First-principles data

Crystal; Space group; Case; Functional; Remark; Result; experimental value
Rh4SiP; R-3m, no. 166; chlorine substitutional on phosphorus, 1 in 4; GGA-PBEsol; -; substitution energy 4.30 eV; -
MgRu2Al3; P4/mmm; (110) surface, 8.7 Å film; r2SCAN meta-GGA; -; "mean distance to the nearest neighbour 2.575 Å; distance between the film's outermost nuclei 7.166 Å; shortest distance between two atoms 2.462 Å"; -
Ga2AlAs3; P2_1, no. 4; -; GW (G0W0 from PBEsol); -; "calculated widest gap near the Fermi level 1.536 eV; calculated gap between filled and empty levels 1.536 eV"; -
Ni3Au2In2 (0001); R-3m, no. 166; 13.3 Å film; HSEsol; doubtful: it includes the strain energy of another functional's geometry; surface energy 1.22 J/m2; -
PdNiAu6; I4/mmm; -; DFT-LDA; doubtful: it includes the strain energy of another functional's geometry; formation energy 0.02 eV/atom; -
CdB2GeO6; R-3, no. 148; beryllium substitutional on boron, 1 in 8; GGA-PBEsol; -; substitution energy 2.62 eV; -
ordered SrSi0.75Ge0.25F; Pm, no. 6; -; DFT-LDA; doubtful: it includes the strain energy of another functional's geometry; energy of mixing from SrGeF and SrSiF in the R-3m structure 1.658 meV/atom; -
Sc4PtNi3; R-3m; -; HSE12s; -; calculated band gap 0.00 eV; -
Ir3Cu2 (0001); R-3m, no. 166; 10.7 Å film; HSE06 hybrid DFT; doubtful: it includes the strain energy of another functional's geometry; surface energy 2.71 J/m2; -
BaIrIn2 (11-20); R3m, no. 160; 7.0 Å film; DFT-LDA; -; density of states within about 0.2 eV of the Fermi level 0.420 states/eV per atom; -
ZrTiZnGa; I-4m2, no. 119; -; HSE06 hybrid DFT; doubtful: it includes the strain energy of another functional's geometry; formation energy -0.38 eV/atom; -
Sc2RuIn (1 1 0); P4/mmm, no. 123; 4.6 Å film; PET-OMat-S (machine-learned potential); -; surface energy 1.29 J/m2; -
Hf3Pd4; R-3, no. 148; neutral oxygen in an interstitial position, 28-atom cell, Hf-rich; rev-vdW-DF2; doubtful: it includes the strain energy of another functional's geometry; formation energy -3.52 eV; -
Ta2PdSe6; C2/m, no. 12; arsenic substitutional on selenium (site 3 of 3), 1 in 30; MS-B86bl; doubtful: it includes the strain energy of another functional's geometry; substitution energy 1.21 eV; -
ZnSiSb2; I-42d; P substituting for Sb, 1 in 32; r²SCAN+SOC; doubtful: it includes the strain energy of another functional's geometry; substitution energy -0.35 eV; -
AgInTiS3; Cmcm, no. 63; -; r2SCAN meta-GGA; -; "lattice constant a 3.495 Å; lattice constant b 15.31 Å; lattice constant c 9.700 Å; density 4.694 g/cm³; mean distance to the nearest neighbour 2.478 Å; shortest distance between two atoms 2.428 Å"; -
Ti5Fe4Ga (1 0 1); P4/mmm, no. 123; 8.6 Å film; HSE06 hybrid DFT; -; work function 3.67 eV; -
ordered Sn1.25Si0.75GeC; Cm, no. 8; -; MS2; doubtful: it includes the strain energy of another functional's geometry; formation energy 0.39 eV/atom; -
Bi2Sb2STe5; -; neutral Te vacancy (site 3 of 5) in a sheet, 20-atom cell; GGA-PBEsol; -; "calculated widest gap near the Fermi level 0.354 eV; calculated gap between filled and empty levels 0.354 eV"; -
AlAsSiS; -; ultrathin sheet; DFT-LDA; doubtful; ionization potential 5.83 eV; -
stishovite (SiO2); P42/mnm; Na substituting for Si, 1 in 16; MN15; -; "calculated widest gap near the Fermi level 7.418 eV; net spin moment of the cell 2.999 μB; largest spin moment on one atom 0.338 μB"; undoped SiO2 (P42/mnm): optical gap 8.75 eV (single crystal, 290 K, optical absorption threshold)
Fe3Co5Ni2; Cm; -; MACE-MPA-0 (machine-learned potential); -; formation energy 0.02 eV/atom; -
SrCuGa2Al; I-4m2; Ge substituting for Ga, 1 in 10; r2SCAN meta-GGA; -; substitution energy -0.23 eV; -
BaCuTeO6 (11-20); P312, no. 149; 5.1 Å film; GGA-PBEsol; -; surface energy 0.83 J/m2; -
Zr5Te6; P-3m1, no. 164; iodine substitutional on tellurium (site 1 of 3), 1 in 18; r²SCAN+SOC; -; density of states within about 0.4 eV of the Fermi level 0.576 states/eV per atom; -
CaAu2AgZn2; P-3m1, no. 164; -; GGA-PBEsol; -; density of states within about 0.4 eV of the Fermi level 0.359 states/eV per atom; -
Sc2Rh5GaB2; P4/mbm, no. 127; neutral boron-on-gallium antisite, 40-atom cell; r2SCAN meta-GGA; -; "mean outward shift of the defect site's first shell of neighbours -0.092 Å; largest shift of a host atom 0.095 Å"; -
RbLiPdF6; P312, no. 149; neutral hydrogen in an interstitial position, 27-atom cell, from the pure elements; HSE06 hybrid DFT; -; formation energy -0.93 eV; -
AgI; P63mc; neutral Ag vacancy (site 2 of 2), 32-atom cell, I-rich; HSE06+D3(BJ); doubtful: it includes the strain energy of another functional's geometry; formation energy 0.34 eV; -
La3Pd2CuIn3 (10-10); P-62m, no. 189; 13.2 Å film; HSE06 hybrid DFT; -; calculated band gap 0.00 eV; -
LiRaFeF6 (11-20); P312, no. 149; 5.3 Å film; r²SCAN+rVV10; -; electron affinity 4.34 eV; -
ScIrAu2; P4/mmm, no. 123; lanthanum substitutional on scandium, 1 in 8; SG4; -; density of states within about 0.4 eV of the Fermi level 0.201 states/eV per atom; -